optB88-vdW run on rock salt InN, +3% uniaxial strain along [110] (remark: without LO-TO splitting) finished: ω_max(Γ) = 296 cm^-1; vs experiment: InN (F-43m): highest zone-centre phonon 457 cm⁻¹ (film, Raman scattering)
EAM (force field) run on Ti₈Mo₂NiPt [No. 139], -1.5% biaxial strain in the (100) plane (remark: without LO-TO splitting) finished: ω_max(Γ) = 310 cm^-1